Simulation summary

HSE gives the MgSO₄(100) surface [I4₁/amd, No. 141] (film 9.9 angstroms in thickness) an electron affinity of 1.74 eV.
WC predicts that the (110) surface of InAlP2 [I-42d] (6.0 Å film) has an electron affinity of 4.69 eV.
r²SCAN gives a slab cut parallel to the (101) plane of CdO (thickness ~10 Å, Mg replacing the outermost Cd atoms) an electron affinity of 4.16 eV.
GGA-PBEsol gives the beta-BiCsS₂(001) surface [P2₁/c, No. 14] (film 3.6 angstroms in thickness) an electron affinity of 2.31 eV.
GAM gives the Cu₂GeS₂Se(010) surface [Imm2, No. 44] (film 22.4 angstroms in thickness) an electron affinity of 4.49 eV.
MS0 predicts that a slab cut parallel to the (001) plane of TlCO₂H (thickness ~9 Å, Se replacing the outermost O atoms) has an electron affinity of 3.53 eV.
r2SCAN+rVV10+SOC gives a sheet of RuI3 [R-3] (1 layer) an electron affinity of 5.41 eV.
When ZrSe2 (P-3m1) is measured, the electron affinity is 5.02 eV ((001) face, photoemission threshold minus known band gap). HSE06+D3 gives a two-dimensional crystal of ZrSe₂ [R3̄m, No. 166] (thickness 1 layer) an electron affinity of 4.98 eV.